Computed values

formula & space group & case & experimental value & functional & remark & result \\
\hline
perovskite BaSnO3 & - & - & band gap = 3.0 eV (cubic perovskite, indirect, approximate) & HSE06@PBE & - & calculated electronic band gap 2.56 eV \\
monoclinic Ge4N4OS & Cm, No. 8 & -1% (001) biaxial strain & - & DFT-LDA & - & maximum first-shell bond length around nitrogen 1.854 Å; strain perpendicular to the (001) plane 0.242 % \\
hexagonal GaP & P-6m2, No. 187 & - & - & GGA-PBEsol & - & electronic density of states near the Fermi level (within about 0.2 eV) 0.401 states/eV per atom; total-energy difference E − E_R-3m 353.2 meV per atom \\
orthorhombic CoFe & Amm2, No. 38 & +2.4% (100) biaxial strain, out-of-plane dimension fixed & - & GGA-PBEsol & - & mean nearest-neighbour distance 2.440 Å; minimum first-shell coordination distance d_min of Co 2.440 Å; maximum first-shell bond length around cobalt 2.494 Å \\
beta′-AgZn & - & uniaxially strained by +2% along [111] & unstrained AgZn (Pm-3m): volume = 15.72 Å³/atom (diffraction) & DFT-LDA & - & cell volume per atom 14.8 Å3/atom \\
LiSbO2 & P3m1 & - & - & DFT-LDA & - & cell volume per atom 14.4 Å3/atom \\
trigonal ordered Mg0.25Zn0.75Se & P3m1, No. 156 & - & - & SevenNet-0 (machine-learned potential) & - & polycrystalline shear modulus in the Voigt-Reuss-Hill approximation 20.76 GPa; Hill Young's modulus EH 55.16 GPa; elastic stiffness coefficient c11 82.24 GPa; elastic stiffness coefficient c12 42.89 GPa; elastic stiffness coefficient c13 33.53 GPa; elastic stiffness coefficient c33 97.94 GPa \\
monoclinic In6Se7 & P2_1/m, No. 11 & uniaxially strained by -2% along [100] & unstrained In6Se7 (P21/m): band gap = 0.73 eV (300 K, microtransmittance) & GGA-PBE & - & calculated electronic band gap 0.00 eV \\
trigonal Se & - & [11-20] axis strained by -2.25%, remaining dimensions unchanged & - & r2SCAN+D3(BJ) & - & E(ε) − E(0) 1.129 meV per atom; uniaxial stress σ (positive in tension) -0.528 GPa \\
orthorhombic TaTi3Si4 & Pmmm, No. 47 & - & - & DFT-LDA & - & electronic density of states near the Fermi level (within about 0.2 eV) 0.564 states/eV per atom \\
tetragonal Ga4NP3 & P-4m2, No. 115 & +4.5% shear deformation between [100] and [001] & - & r2SCAN meta-GGA & - & orientationally averaged effective hole mass (harmonic average) 0.236 m_0; E(ε) − E(0) 8.905 meV per atom; σ_shear 3.578 GPa \\
CaBGeN & P4/nmm & - & - & optB88-vdW & - & electronic density of states near the Fermi level (within about 0.2 eV) 0.164 states/eV per atom \\
trigonal GaAl2PAs2 & P3m1, No. 156 & at p = 1 GPa & - & SevenNet-0+D3(BJ) (machine-learned potential) & - & cell volume per atom 21.6 Å3/atom \\
orthorhombic PbGe2Te3 & Immm, No. 71 & - & - & GGA-PBEsol & doubtful & orientationally averaged effective hole mass (harmonic average) 0.053 m_0 \\
rhombohedral Zr2FeNi3 & R-3m, No. 166 & - & - & optB88-vdW & - & cell volume per atom 13.9 Å3/atom \\
NaInO2 & R-3m & +2.4% biaxial strain in the (0001) plane, other dimensions held & - & revPBE+D3 & doubtful & orientationally averaged effective hole mass (harmonic average) 1.931 m_0 \\
monoclinic Fe4PtNi5 & P2/m, No. 10 & -1.5% (100) biaxial strain & - & GGA-PBEsol & - & lattice constant a 6.187 Å; cell parameter along the b axis 2.500 Å; length of lattice vector c 7.431 Å; theoretical density 10.67 g/cc; mean nearest-neighbour distance 2.439 Å; minimum first-shell coordination distance d_min of Ni 2.414 Å \\
orthorhombic Rb2S3 & Cmc2_1, No. 36 & - & - & HSE06@PBE & - & calculated min. direct gap 2.379 eV \\
CdMgSSe & P3m1 & +0.5% uniaxial strain along [1-100] & - & GGA-PBE & - & electron band mass 0.16 m_0 \\
rock-salt MgS & Fm-3m & - & bulk modulus = 78.9 GPa (powder, high-pressure equation of state) & MACE-MPA-0 (machine-learned potential) & - & K0 75 GPa \\
trigonal Cr3TaCN3 & P3m1, No. 156 & [0001] axis strained by +1.6%, remaining dimensions unchanged & - & DFT-LDA & - & electronic density of states near the Fermi level (within about 0.2 eV) 0.427 states/eV per atom \\
MgZn2O3 & Cc & -1.5% uniaxial strain along [001] & - & GGA-PBEsol & - & maximum first-shell bond length around zinc 1.992 Å; ⟨ε⊥⟩ 0.528 % \\
Al4TeSe2S & P3m1 & - & - & DFT-LDA & - & calculated electronic band gap 0.62 eV \\
HfS2 & - & atomically thin sheet & - & GGA-PBE & - & mean nearest-neighbour distance 2.558 Å; vertical height h between the lowest and highest atoms 2.897 Å; lattice constant a 3.651 Å; S-site bond length averaged over the 3 nearest neighbours 2.558 Å \\